First-principles data

| Compound | Symmetry | Case | experiment | Method | Remark | Result |
|---|---|---|---|---|---|---|
| ZrS2 | Fd-3m | - | - | rSCAN | - | calculated lowest direct band-gap energy E$_{dir}$ 0.766 eV |
| AlCdF$_5$ | Immm, no. 71 | - | - | HSE12 | - | calculated lowest direct band-gap energy E$_{dir}$ 7.771 eV |
| C$_6$H$_5$FN$_2$ | P$\bar{1}$, no. 2 | pressure: 1.5 GPa | - | HSE06+D3(BJ) | - | calculated lowest direct band-gap energy E$_{dir}$ 4.505 eV |
| BaClO | C2/m, no. 12 | - | - | sX-LDA | - | calculated lowest direct band-gap energy E$_{dir}$ 3.488 eV |
| InGa3Al3As7 | R3m | - | - | MS1 | - | calculated lowest direct band-gap energy E$_{dir}$ 0.658 eV |
| AlCdGaS$_2$Te$_2$ | C2, no. 5 | - | - | GGA-PBEsol | - | calculated lowest direct band-gap energy E$_{dir}$ 1.193 eV |
| AlNbO4 | Cmcm | on the lattice of AlVO4 | - | GGA-PBEsol | doubtful: two programs disagree under PBEsol | calculated lowest direct band-gap energy E$_{dir}$ 3.716 eV |
| MoO$_3$ | P6$_3$, no. 173 | - | MoO3 (orthorhombic alpha-MoO3, Pnma): smallest direct gap 3.2 eV (nanostructure, diffuse reflectance spectroscopy) | PBE0 | - | calculated lowest direct band-gap energy E$_{dir}$ 4.575 eV |
| BaAl2HfO6 | R-3 | - | - | r²SCAN | - | calculated lowest direct band-gap energy E$_{dir}$ 4.590 eV |
| Ge$_3$PbTe$_4$ | R3m, no. 160 | - | - | PBEsol0 | - | calculated lowest direct band-gap energy E$_{dir}$ 1.808 eV; median energy of optical excitations 3.304 eV |
| Br$_2$I$_2$Li$_2$Zn | P1, no. 1 | ε_[010] = +1%, uniaxial | - | r²SCANh | - | calculated lowest direct band-gap energy E$_{dir}$ 4.614 eV |
| Li2O | P42/mnm | - | - | GW (G₀W₀@r²SCAN) | - | calculated lowest direct band-gap energy E$_{dir}$ 5.922 eV |
| ordered Mg$_{0.5}$Zn$_{0.5}$SnP$_2$O$_8$ | C2/m, no. 12 | (001) biaxial strain, ε = -1.5% | - | OFR2 | - | calculated lowest direct band-gap energy E$_{dir}$ 3.262 eV |
| C$_6$H$_4$FNO$_2$ | P1, no. 1 | pressure: 2 GPa | - | r²SCAN+D3(BJ) | - | calculated lowest direct band-gap energy E$_{dir}$ 3.269 eV |
| ordered Ba$_{0.5}$Sr$_{0.5}$CuO$_4$ | P1, no. 1 | - | - | evGW0@PBEsol | - | calculated lowest direct band-gap energy E$_{dir}$ 2.178 eV |
| La$_4$O$_{12}$Ti$_3$ | R$\bar{3}$, no. 148 | sheared by +3.6% between the [11$\bar{2}$0] and [1$\bar{1}$00] axes | unstrained La4O12Ti3 (R-3): band gap 3.95 eV (powder, diffuse reflectance onset) | HSE | - | calculated lowest direct band-gap energy E$_{dir}$ 4.439 eV |
| As$_4$Ga$_3$In$_3$P$_2$ | P3m1, no. 156 | (11$\bar{2}$0) biaxial strain, ε = +0.8% | - | HSE | - | calculated lowest direct band-gap energy E$_{dir}$ 0.717 eV |
| Al$_2$B$_6$N$_5$P$_3$ | P3m1, no. 156 | ε_[1$\bar{1}$00] = -1%, uniaxial | - | HSE | - | calculated lowest direct band-gap energy E$_{dir}$ 1.812 eV; median energy of optical excitations 8.490 eV |
| B$_2$CaSe$_6$Sr$_2$ | C2/m, no. 12 | - | - | N12 | - | calculated lowest direct band-gap energy E$_{dir}$ 1.561 eV |
| C$_7$H$_6$Bi$_2$ | P2$_1$, no. 4 | - | - | DFT-LDA | - | calculated lowest direct band-gap energy E$_{dir}$ 1.303 eV |
| GeS2 | I-42d | +3% uniaxial strain along [001], other dimensions held | - | RS-DDH | - | calculated lowest direct band-gap energy E$_{dir}$ 4.146 eV |
| NaSrSnNbO6 | F-43m | - | - | GGA-PBEsol | - | calculated lowest direct band-gap energy E$_{dir}$ 3.498 eV |
| SSe$_5$Sn$_2$Zr | P3m1, no. 156 | - | - | evGW0@r²SCAN | - | calculated lowest direct band-gap energy E$_{dir}$ 1.750 eV |
| La3LuSc2O9 | P3m1 | -3% biaxial strain in the (0001) plane, other dimensions held | - | r²SCAN | - | calculated lowest direct band-gap energy E$_{dir}$ 3.253 eV |